Simulation summary

orthopyroxene MnGeO₃ / r2SCANh / m_spin(Mn): 4.20 μ_B; vs experimental value: ordered moment 4.37 μB (orthorhombic, for Mn, 1.1 K, Mn I site)
KCN [Pmmn] / revTPSS / ΔEf: -0.3 eV per atom; vs experimental value: KCN (I, Fm-3m): formation enthalpy -113.47 kJ/mol (298.15 K, solution calorimetry)
delta-Y₂S₃ / B3LYP / theoretical smallest direct gap: 2.94 eV; vs experimental value: band gap 2.58 eV (monoclinic)
Sr2CaWO6 [P21/c] / r2SCAN, corrected for spin-orbit coupling / ΔEf: -3.1 eV per atom
Nowotny–Juza CdLiP / SCAN / V/N: 19 Å³/atom
γ-CuBr [F4̄3m, no. 216] / DFT-HSE06 / frequency of the highest optical mode at Γ with LO–TO splitting: 158 cm-1 / Γ-point LO phonon wavenumber: 158 cm-1; vs experimental value: zone-centre LO phonon 169 cm⁻¹ (from spacing of broad-band emission structure, low temperature, luminescence phonon structure)
EuCd2P2 [P-3m1] / PBE0 / ΔEf: -0.7 eV per atom
spinel Co₃O₄ / PBE+D3 (remark: D3 may have made this false) / frequency of the highest optical mode at Γ with LO–TO splitting: 633 cm-1
Co₃CeB₂ [P6/mmm, no. 191] / DFT-PBE / ΔEf: -0.5 eV per atom
PdTe2 [P-3m1] / optB86b-vdW / V/N: 25 Å³/atom; vs experimental value: volume 23.90 Å³/atom (113 K, diffraction)
α-Cs₃Sb₂Cl₉ [P321, no. 150] / vdW-DF-cx / V/N: 33 Å³/atom; vs experimental value: volume 33.68 Å³/atom (diffraction)
Ta2AlC MAX phase [P63/mmc] / revPBE+D3 / a-axis lattice constant: 3.052 Å / c-axis lattice parameter: 13.786 Å; vs experimental value: a = 3.07, c = 13.8 Å (MAX phase)
matlockite-type BaClF [P4/nmm] / DFT-HSE06 / theoretical smallest direct gap: 6.84 eV
Ag [Fm3̄m, no. 225] / r2SCAN+D4 / longitudinal sound speed cl: 3.80 km/s / transverse sound velocity: 1.73 km/s / Debye temperature: 222 K; vs experimental value: longitudinal speed of sound 3.6 km/s (approximate), transverse speed of sound 1610 m/s (298 K), Debye temperature 225 K (compiled low-temperature limit)
NiDySb [F4̄3m, no. 216], on the r2SCAN structure / PBE0 (remark: 4f levels left out) / theoretical band gap Eg: 1.0 eV; vs experimental value: band gap 0.13 eV (quoted experiment)
BaTiSi3O9 [P-6c2] / AM05 / shear modulus of a randomly oriented polycrystal: 57.8 GPa / tensile modulus (isotropic): 148 GPa / ν_iso: 0.278 / elastic stiffness c11: 180 GPa / elastic stiffness c12: 61.9 GPa / elastic stiffness c13: 77.4 GPa